Calculations on BaLaCuO4 [I4mm] (+3% biaxial strain in the (001) plane, other dimensions held) with HSE06 (remark: doubtful: it relaxed to a cell whose proportions differ from the given one's by over 8%) yield a density of states within about 0.2 eV of the Fermi level of 0.291 states/eV per atom, an energy relative to the unstrained cell of 20.43 meV/atom and a mean in-plane stress, positive in tension of 7.083 GPa.

With r²SCAN, we obtain for BaNbB₄ [No. 65] a density of states within about 0.4 eV of the Fermi level of 0.263 states/eV per atom and a highest zone-centre vibration of the computed cell of 741.3 cm⁻¹.

With LDA, we obtain for SnO₂ [No. 72] a computed smallest direct gap of 1.386 eV. As measured, SnO2 (P42/mnm) has a band gap of 3.47 eV (298 K).

With PBEsol, we obtain for InB₄NAs₄ [No. 160] (+2.4% (101̄0) biaxial strain) a lowest optical phonon at the zone centre (negative if imaginary) of 64.34 cm⁻¹.

With LDA, we obtain for TaRuAs [No. 216] a bulk modulus of 220 GPa.

Calculations on Rb₃BAs₂ [No. 15] (shear strain of +3.6% between the [001] and [010] directions) with PBEsol (remark: without LO-TO splitting) yield a highest zone-center phonon frequency of 973 cm⁻¹.

Calculations on HfZrTa₄ [No. 216] with HSE06 yield a density of states within about 0.2 eV of the Fermi level of 1.922 states/eV per atom.

Calculations on SrCaAuAg [No. 38] with r²SCAN yield a formation energy of -0.56 eV per atom.

With HSE06, we obtain for PdGa₂S₄ [No. 12] (keeping the FeGa₂S₄ lattice) a density of states within about 0.2 eV of the Fermi level of 0.380 states/eV per atom.

With PBEsol, we obtain for τ-MnAl [No. 123] (-2.4% (110) biaxial strain) a volume of 12.4 Å³ per atom.

With PBEsol, we obtain for HfW₂NbSi₄ [No. 25] a density of states within about 0.2 eV of the Fermi level of 0.528 states/eV per atom.

With CAM-B3LYP, we obtain for MgZn₃Se₄ [No. 160] a computed smallest direct gap of 5.039 eV.

Calculations on Sm₂SbO₂ [No. 139] with PBEsol+SOC yield a density of states within about 0.2 eV of the Fermi level of 3.008 states/eV per atom, a largest spin moment on one atom of 5.070 μB and a largest orbital moment on one atom, in size of 2.103 μB.

With PET-MAD-S 1.6 (machine-learned potential), we obtain for Li4OBr2 [I4/mmm] (+0.75% uniaxial strain along [110]) a lowest optical phonon at the zone centre (negative if imaginary) of 86.80 cm⁻¹.

Calculations on In₄PAs₂Sb [No. 160] with PBEsol yield a volume of 29.0 Å³ per atom.

With MACE-MPA-0 (machine-learned potential), we obtain for Y₃Ir₂Au [No. 123] a formation energy of -0.82 eV per atom.

Calculations on scheelite GdVO₄ with HSE06 yield a computed band gap of 4.55 eV.

With PBEsol, we obtain for Na₂Rb₂SSe [No. 99] a mean electronic relative permittivity of 4.087 and a long-wavelength refractive index (mean over directions) of 2.022.

With PBE0, we obtain for SnS [No. 36] a computed smallest direct gap of 2.231 eV. Experimentally, SnS (orthorhombic, Pnma) has a smallest direct gap of 1.3 eV (approximate).

With r²SCAN, we obtain for In₃AuBi₄ [No. 121] a density of states within about 0.2 eV of the Fermi level of 0.509 states/eV per atom.

With HSE06, we obtain for AlRh₆Si₄ [No. 187] a density of states within about 0.4 eV of the Fermi level of 0.262 states/eV per atom.

With r²SCAN, we obtain for CdHg₂Zn₂Se₅ [No. 44] a formation energy of -0.57 eV per atom.

Calculations on MoS2 [P42/mnm] with r²SCAN yield a volume of 18.5 Å³ per atom. Measurements on MoS2 (R3m) find a volume of 17.61 Å³/atom (diffraction).

Calculations on TlAu₂Sb [No. 6] with r²SCAN yield a formation energy of -0.02 eV per atom.